crystal, symmetry, case, theory, result, measured
PbAg2O2, C2/c, -3% uniaxial strain along [100], PET-MAD-S 1.6 (machine-learned potential), volume 17.6 A^3/atom, unstrained PbAg2O2 (C2/c): volume = 17.30 Å³/atom (diffraction)
GeSi2N4, P21/m, -1% biaxial strain in the (001) plane, DFT (PBE), maximum first-shell bond length around germanium 1.859 Å; out-of-plane strain ε⊥ for the (001) orientation 0.726 %, -